{"formula": "cubic CsSnCl3", "sg": "Pm-3m", "lab value": "band gap 2.83 eV (cubic perovskite, powder, 300 K, UV-visible diffuse reflectance)", "xc": "hybrid DFT (HSE06)", "theoretical smallest direct gap [eV]": 1.30, "theoretical SOC-corrected band gap [eV]": 0.94}
{"formula": "Ru2Fe2Sr4O11", "sg": "I4/mmm, No. 139", "xc": "r2SCAN+U", "density [g cm⁻³]": 5.71, "energy above the convex hull of competing phases [meV atom⁻¹]": 87}
{"formula": "KBaLuB2O6", "sg": "R3m, No. 160", "xc": "DFT (r2SCAN)", "formation energy per atom [eV/atom]": -3.05}
{"formula": "CoO2", "sg": "I4/m", "xc": "DFT (r2SCAN)", "theoretical smallest direct gap [eV]": 0.11}
{"formula": "Cr2BaTe4", "sg": "C2/m, No. 12", "xc": "DFT (r2SCAN)", "theoretical smallest direct gap [eV]": 0.93}
{"formula": "BiLuSe3", "sg": "R3m, No. 160", "xc": "vdW-DF3-opt2", "atomic volume [Å^3/atom]": 27.6}
{"formula": "VTiO4", "sg": "Pmc21, No. 26", "xc": "r2SCAN+U", "formation energy per atom [eV/atom]": -2.81}
{"formula": "Al2Ba", "sg": "Imma, No. 74", "xc": "DFT-PBE", "formation energy per atom [eV/atom]": -0.25}
{"formula": "Cu5Li2S5", "sg": "P3m1, No. 156", "xc": "DFT (r2SCAN)", "density [g cm⁻³]": 4.36, "energy above the convex hull of competing phases [meV atom⁻¹]": 24, "atomisation energy per atom [eV/atom]": 3.68, "density of states at the Fermi energy [per eV per atom]": 0.51}
{"formula": "VYB4", "sg": "Pbam, No. 55", "xc": "derived from the RPA on formation and cohesion (on PBEsol's orbitals)", "heat released on formation per unit weight in the random phase approximation [kJ/g]": 2.409}
{"formula": "orthorhombic nickel germanide", "sg": "Pnma, No. 62", "xc": "DFT-PBE", "magnetization M [Bohr magnetons per atom]": 0.00}
{"formula": "AlNi4Mn3", "sg": "P4/mmm, No. 123", "xc": "DFT (r2SCAN)", "modulus of rigidity [GPa]": 77, "modulus of elasticity [GPa]": 199}
{"formula": "PbHgSr", "sg": "P63mc, No. 186", "xc": "DFT (r2SCAN)", "magnetization M [Bohr magnetons per atom]": 0.00}
{"formula": "Fe4Li2S7", "sg": "P1, No. 1", "case": "compare: mixture", "xc": "DFT-PBE", "PBE-optimized volume [Å^3/atom]": 20.27, "formation energy (DFT-PBE) [eV/atom]": -0.536, "highest PBE-calculated magnetic moment on any atom [μB]": 2.99}
{"formula": "beryllium tetraboride", "sg": "Pnnm, No. 58", "xc": "DFT-PBE", "modulus of rigidity [GPa]": 141, "modulus of elasticity [GPa]": 345}
{"formula": "TcYN3", "sg": "R3c, No. 161", "xc": "DFT (r2SCAN)", "density [g cm⁻³]": 6.35, "atomisation energy per atom [eV/atom]": 5.65, "density of states at the Fermi energy [per eV per atom]": 0.532}